First-principles data

With hybrid DFT (HSE06), we obtain for S substituting for O (2-fold site) in LuSeO3Cl in Pnma (1 in 12) a theoretical largest spacing between adjacent energy levels near the Fermi level of 4.900 eV and a theoretical HOMO-LUMO gap of 4.900 eV. Calculations on a neutral silicon-on-germanium antisite defect (Si_{Ge}) (site 3 of 3) in Ge3Si13 in Pmm2, #25 (periodic cell with 32 atoms) with DFT-PBEsol yield a theoretical largest spacing between adjacent energy levels near the Fermi level of 0.366 eV and a theoretical HOMO-LUMO gap of 0.366 eV. Calculations on ZnO in P3m1, #156 with B3PW91 yield a theoretical largest spacing between adjacent energy levels near the Fermi level of 2.715 eV and a theoretical HOMO-LUMO gap of 2.715 eV. In experiments on ZnO (hexagonal), the band gap is 3.2 eV (300 K, direct). Calculations on a neutral vacant chlorine site (Va_{Cl}) in KAcCl4 in P4/mmm, #123 (periodic cell with 24 atoms) with hybrid DFT (HSE06) yield a theoretical largest spacing between adjacent energy levels near the Fermi level of 4.388 eV, a theoretical HOMO-LUMO gap of 1.078 eV, a net spin magnetisation per cell of 1 μB and a highest spin magnetic moment among all atomic sites of 0.078 μB. With hybrid DFT (HSE06), we obtain for a nitrogen substitutional on oxygen (N_{O}) (site 2 of 4) in Na2BSO4F3 in P-1, #2 (12.5% N substitution) a theoretical largest spacing between adjacent energy levels near the Fermi level of 3.765 eV, a theoretical HOMO-LUMO gap of 3.116 eV, a net spin magnetisation per cell of 1 μB and a highest spin magnetic moment among all atomic sites of 0.527 μB. With hybrid DFT (HSE06), we obtain for CsPSSe2 in Immm, #71 a theoretical largest spacing between adjacent energy levels near the Fermi level of 2.352 eV and a theoretical HOMO-LUMO gap of 2.352 eV. Calculations on a neutral argon interstitial defect (Ar_{i}) in Pb2GeBr6 in P-31m, #162 (periodic cell with 27 atoms) with PBE0 yield a theoretical largest spacing between adjacent energy levels near the Fermi level of 3.907 eV and a theoretical HOMO-LUMO gap of 3.907 eV. Calculations on BaZrAs2O8 in P-3, #147 with r²SCAN+D3(BJ) yield a theoretical largest spacing between adjacent energy levels near the Fermi level of 4.828 eV and a theoretical HOMO-LUMO gap of 4.828 eV. Calculations on a silicon substitutional on nitrogen (Si_{N}) in B2NP in P-4m2, #115 (1 in every 16 substituted) with hybrid DFT (HSE06) yield a theoretical largest spacing between adjacent energy levels near the Fermi level of 1.860 eV and a theoretical HOMO-LUMO gap of 0.000 eV. Calculations on H6CdI2C2N2O2 in P-1 with HSE06+D3(BJ) yield a theoretical largest spacing between adjacent energy levels near the Fermi level of 4.026 eV and a theoretical HOMO-LUMO gap of 4.026 eV. Calculations on wurtzite MgSe with r²SCANh yield a theoretical largest spacing between adjacent energy levels near the Fermi level of 3.902 eV and a theoretical HOMO-LUMO gap of 3.902 eV. As measured, MgSe (zincblende, F-43m) has a band gap of 4.0 eV. With hybrid DFT (HSE06), we obtain for CoI2O6 in P21 a theoretical largest spacing between adjacent energy levels near the Fermi level of 4.009 eV, a theoretical HOMO-LUMO gap of 4.009 eV and a highest spin magnetic moment among all atomic sites of 2.711 μB. Experimentally, CoI2O6 (P21) has a band gap of 3.7 eV (powder, optical absorption edge). With hybrid DFT (HSE06), we obtain for a gallium substitutional on cadmium (Ga_{Cd}) in Mg3CdO4 in Cmmm, #65 (1 in every 4 substituted) a theoretical largest spacing between adjacent energy levels near the Fermi level of 3.557 eV and a theoretical HOMO-LUMO gap of 0.000 eV. Calculations on a neutral copper interstitial defect (Cu_{i}) in CdZn5SeTe5 in P3m1, #156 (periodic cell with 36 atoms) with r²SCAN+D3(BJ)-ATM (remark: doubtful: the moment doesn't fit the electron count, so bands are partly filled on this k-mesh) yield a theoretical largest spacing between adjacent energy levels near the Fermi level of 1.242 eV and a theoretical HOMO-LUMO gap of 0.000 eV. With hybrid DFT (HSE06), we obtain for a neutral vacant sulfur site (Va_{S}) in Cs2Zn3S4 in Ibam, #72 (periodic cell with 36 atoms) a theoretical largest spacing between adjacent energy levels near the Fermi level of 2.930 eV and a theoretical HOMO-LUMO gap of 2.930 eV. Calculations on a lithium substitutional on silicon (Li_{Si}) in 2H-SiC (1 in every 36 substituted) with DFT (r2SCAN) yield a theoretical largest spacing between adjacent energy levels near the Fermi level of 1.604 eV and a theoretical HOMO-LUMO gap of 0.000 eV. Measurements on undoped SiC (2H, P63mc) find a band gap of 3.3 eV. Calculations on a neutral vacant thallium site (Va_{Tl}) in TlBi2Cl7 in P-1, #2 (periodic cell with 40 atoms) with hybrid DFT (HSE06) yield a theoretical largest spacing between adjacent energy levels near the Fermi level of 2.507 eV, a theoretical HOMO-LUMO gap of 1.046 eV, a net spin magnetisation per cell of 1 μB and a highest spin magnetic moment among all atomic sites of 0.305 μB. With hybrid DFT (HSE06), we obtain for a zinc substitutional on copper (Zn_{Cu}) in Cu2CrGaO4 in C2/m, #12 (1 in every 8 substituted) a theoretical largest spacing between adjacent energy levels near the Fermi level of 1.599 eV, a theoretical HOMO-LUMO gap of 0.777 eV, a net spin magnetisation per cell of 1 μB and a highest spin magnetic moment among all atomic sites of 2.618 μB. Experimentally, CuGa0.5Cr0.5O2 (alloy, rhombohedral delafossite, R-3m) has an optical gap of 3.2 eV (film, 10 K, UV-Vis transmittance). Calculations on a thallium substitutional on lead (Tl_{Pb}) (site 1 of 2) in Pb3O4 in Pbam, #55 (16.7% Tl substitution) with DFT (LDA) yield a theoretical largest spacing between adjacent energy levels near the Fermi level of 0.723 eV and a theoretical HOMO-LUMO gap of 0.000 eV. In experiments on undoped Pb3O4 (red lead, P42/mbc), the band gap is 2.25 eV. With hybrid DFT (HSE06), we obtain for Ir substituting for Ta in Ba2BiTaO6 in R-3 (1 in 4) (remark: doubtful) a theoretical largest spacing between adjacent energy levels near the Fermi level of 1.299 eV. As measured, Ba2BiTaO6 (R-3) has a band gap of 3.2 eV (film, 40 nm, optical absorption). With PBEsol+U, we obtain for Gd substituting for Ca in Ca2SnO4 in Pbam (1 in 8) a theoretical largest spacing between adjacent energy levels near the Fermi level of 2.582 eV and a theoretical HOMO-LUMO gap of 0.000 eV. As measured, undoped Ca2SnO4 (Pbam) has a band gap of 5.05 eV. Calculations on a niobium substitutional on silicon (Nb_{Si}) in CuSiO3 in Pmma, #51 (1 in every 8 substituted) with DFT (r2SCAN) (remark: not the ground state) yield a theoretical largest spacing between adjacent energy levels near the Fermi level of 1.200 eV and a theoretical HOMO-LUMO gap of 0.000 eV. When undoped CuSiO3 (dehydrated dioptase, R-3) is measured, the band gap is 3.52 eV (powder, 300 K, UV-VIS reflectance). With DFT (r2SCAN), we obtain for a germanium substitutional on gallium (Ge_{Ga}) in GaAl5As6 in P-4m2, #115 (1 in every 4 substituted) a theoretical largest spacing between adjacent energy levels near the Fermi level of 1.171 eV and a theoretical HOMO-LUMO gap of 0.000 eV. Calculations on Ba2UCu2Se5 in C2/m, #12 with PBEsol+SOC (remark: doubtful: the moment doesn't fit the electron count, so bands are partly filled on this k-mesh) yield a theoretical largest spacing between adjacent energy levels near the Fermi level of 0.380 eV and a theoretical HOMO-LUMO gap of 0.000 eV.